| Compound | Symmetry | Case | Functional | Result |
|---|---|---|---|---|
| rhombohedral germanium(II) iodide | R-3m | - | r2SCAN+rVV10 | magnetization M 0.0 μB/atom |
| orthorhombic BaPd2Si | Pnma | - | DFT-PBEsol | cell volume per atom 22 Å^3/atom |
| orthorhombic Be3Te2Se | Cmc2_1 | temperature: 300, carriers: holes, doping: 19 | DFT-r2SCAN | valence-band deformation potential 2.2 eV; ion-clamped dielectric constant passed to AMSET 6.5; ε_s (AMSET input) 8.0; effective polar phonon energy 63 meV; longitudinal (P-wave) modulus fed into AMSET 127 GPa |
| orthorhombic MgIrGa | Pnma | (100)-oriented surface | PET-MAD | machine learning force field (MLFF) energy of nondissociative CH4 adsorption at MLFF-relaxed geometries -0.23 eV; MLIP energy of adjacent coadsorbed CH4 fragments (MLIP-relaxed structures) 0.30 eV |
| orthorhombic K2PdO2 | Immm | - | DFT-HSE06 | computed bandgap 3.3 eV |
| tetragonal K2CdP2O7 | P-42_1m | - | a hybrid's calculation of manganese's light (HSE06 ΔSCF on r2SCAN+U's structure, scaled to measurement) | E_em(Mn²⁺) 2.14 eV |
| monoclinic Cu4Hg2Cd5S9 | C2 | - | DFT-r2SCAN | heat of formation -0.5 eV/atom |
| Pt2TlSb | P-6m2 | (11-20) surface | r2SCAN+rVV10 | surface energy 1.1 J m⁻² |